Formula; Symmetry; Case; observed; Theory; Remark; Result
NbPd; P4/mmm; (1 1 0) slab, 9.8 Å slab; -; GGA-PBEsol; -; computed bandgap energy 0.00 eV
A15 Cr3Rh; Pm-3n; -; -; DFT-LDA; -; average DOS within approximately ±0.4 eV of the Fermi level 1.422 states/eV per atom
PdGa4Al; I4/mcm; -; -; HSE; doubtful; average DOS within approximately ±0.4 eV of the Fermi level 0.212 states/eV per atom
RhPdGa; I4mm; (1 1 0) slab, 12.3 Å slab; -; GGA-PBEsol; -; vacuum work function 5.01 eV
Ge2PtS2Te2; C2/m; sheet, 1 layer; -; HSE06+D3; -; computed smallest valence-to-conduction band gap at the same k-point 1.730 eV
LaIrCoP2; I-4m2; neutral Ir on the La site (Ir_La), simulation box of 25 atoms; -; r²SCAN; -; average DOS within approximately ±0.4 eV of the Fermi level 0.540 states/eV per atom
NaAgIn2Te4; I-42m; (1 0 0) slab, 6.4 Å slab; -; PBEsol+D3(BJ); -; IP 4.70 eV
δ-Pd2Al3; P-3m1; Fe substituting for Al (11-fold site), 1 in 18; -; AM05; doubtful: it includes the strain energy of another functional's geometry; substitution energy E_sub 2.17 eV
Sc5AsSe4; Immm; -; -; GGA-PBEsol; -; θ_D from elastic constants 372.2 K
MgZn3V2O8; R-3m; -; -; GGA-PBEsol; -; average volume per atom 10.5 Å3/atom
Sr3Ni4Cu4; I-42m; Ca atom occupying a Sr lattice site (Ca_Sr), substitution level 1/9; -; HSE; -; substitution energy E_sub -0.09 eV
La5CoSn; P4/mmm; Ni atom occupying a Co lattice site (Ni_Co), substitution level 1/4; -; vdW-DF-C09; doubtful: it includes the strain energy of another functional's geometry; substitution energy E_sub -0.23 eV
delafossite CuInO2; R-3m; -; a = 3.292, c = 17.388 Å (diffraction); r²SCAN; -; "lattice parameter a 3.307 Å; unit cell dimension c 17.32 Å"
TaWSe3Te; P-6m2; neutral vacancy on the Se sublattice (V_Se) (site 3 of 3), vs. pure elements, 36 atoms/cell; -; HSE; doubtful: it includes the strain energy of another functional's geometry; defect formation energy 3.86 eV
SrNi2Ge; P63/mmc; Pd substituting for Ni, 1 in 16; -; r2SCAN+rVV10; -; average DOS within approximately ±0.4 eV of the Fermi level 0.563 states/eV per atom
CaCdC4N4S4; C2; -; -; GLLB-SC; -; computed bandgap energy 4.67 eV
gray tin (Sn); -; -; a = 6.489 Å (alpha); r²SCAN; -; lattice parameter a 6.567 Å
LaAu2; Imma; (1 1 0) slab, 3.9 Å slab; -; r²SCAN; -; vacuum work function 3.26 eV
RhAu3Cu4; C2/m; -; -; r²SCAN; -; minimum interatomic distance 2.621 Å
CuP2BiSe6; R-3; 2D sheet, layer count 2; -; r2SCAN+D3(BJ); -; m_h* (harmonic average over directions) 0.978 m_e
BaSc2As2; I4/mmm; (1 0 0) slab, 8.8 Å slab; -; PET-OMat-S (machine-learned potential); -; surface energy 0.80 J/m2
Ga2STe2; Imm2; (1 0 0) slab, 6.2 Å slab; -; GGA-PBEsol; -; IP 5.40 eV
Sc2Co3Al; R-3m; neutral Co on the Al site (Co_Al), vs. pure elements, 24 atoms/cell; -; PET-OMat-S (machine-learned potential); -; defect formation energy 0.57 eV
Sc6Zn5Sn; Cmmm; (0 1 0) slab, 21.3 Å slab; -; LDA (VWN); doubtful: it includes the strain energy of another functional's geometry; surface energy 1.61 J/m2
Ti2W5; R-3m; Ta atom occupying a W lattice site (Ta_W) (next to 6 Ti and 8 W), doped with 20% tantalum; -; HSEsol; -; average DOS within approximately ±0.4 eV of the Fermi level 0.756 states/eV per atom
NiAu5In4; C2/m; (0 1 0) slab, 8.0 Å slab; -; HSE; -; average DOS within approximately ±0.2 eV of the Fermi level 0.303 states/eV per atom
Ta4InSe4S4; F-43m; -; -; r²SCAN; -; average DOS within approximately ±0.4 eV of the Fermi level 0.558 states/eV per atom
HfPt4S4Se6; C2/m; neutral vacancy on the Se sublattice (V_Se) (site 3 of 3), simulation box of 30 atoms; -; r2SCAN+D3(BJ); -; computed gap between the highest occupied and lowest unoccupied levels 0.183 eV
PtAu2Sn3; R-3c; Ge atom occupying a Sn lattice site (Ge_Sn), substitution level 1/12; -; r2SCAN+SOC; -; average DOS within approximately ±0.4 eV of the Fermi level 0.350 states/eV per atom
SrAuP; P213; (0 0 1) slab, 6.5 Å slab; -; HISS; -; IP 3.92 eV
L12 Ni3Sn; Pm-3m; Ag substituting for Ni, 1 in 24; -; DFT-LDA; doubtful: it includes the strain energy of another functional's geometry; substitution energy E_sub 0.68 eV
ordered ZnSe0.5Te0.5; I-42d; (1 1 0) slab, 18.6 Å slab; -; HSE; -; surface energy 0.31 J/m2